DFT results

TaK₂Se₂ [P6₃/mmc] by r2SCAN+rVV10 => calculated energy band gap 0.00 eV
Ac4Ti3O12 [I4/mmm] by HSE06 => calculated energy band gap 2.36 eV
BeZnTe₂ [I4̄2d] by HSE06 => calculated energy band gap 2.81 eV
AlIn₂As₃ [Cmc2₁] by DD-RSH-CAM with spin-orbit coupling => calculated energy band gap 1.18 eV
Zr₃₁BiO₆₄ [Amm2] by r2SCAN => calculated energy band gap 1.27 eV
InSbSe₃ [Pnma] by HSE06+D3 => calculated energy band gap 1.49 eV [expt.: band gap 0.92 eV (optical measurement)]
MnBrCl [Pmmn] by HSE06 => calculated energy band gap 4.96 eV
Ga₇InMg₄Te₁₆ [P4̄] by HSE06 => calculated energy band gap 2.27 eV
Be₁₇W₂ [R3̄m] by r2SCAN+rVV10 => calculated energy band gap 0.00 eV
In₈Zn₄Se₁₅S [P3m1] by G0W0 with spin-orbit coupling => calculated energy band gap 0.89 eV
LiGaO₂ (lithium gallate) [Pmc2₁] by HSE06 => calculated energy band gap 4.99 eV [expt.: LiGaO2 (Pna21): optical gap 5.6 eV (at an unstated temperature, on a sample made by ion exchange)]
Sn₅Co₂ [C2/c] by r2SCAN => calculated energy band gap 0.00 eV
Cd₃SiO₅ (tricadmium silicate) [P4/nmm] by HSE06 => calculated energy band gap 2.52 eV
chalcopyrite copper gallium diselenide by DD-r2SCANH with spin-orbit coupling => calculated energy band gap 1.25 eV [expt.: band gap 1.68 eV (bulk)]
Al₃Rb₆H₄F₁₁ [Pmmm] by HSE06 => calculated energy band gap 5.02 eV
Na₂BeO₂ (sodium beryllate) [Ibam] by r2SCAN => calculated energy band gap 4.58 eV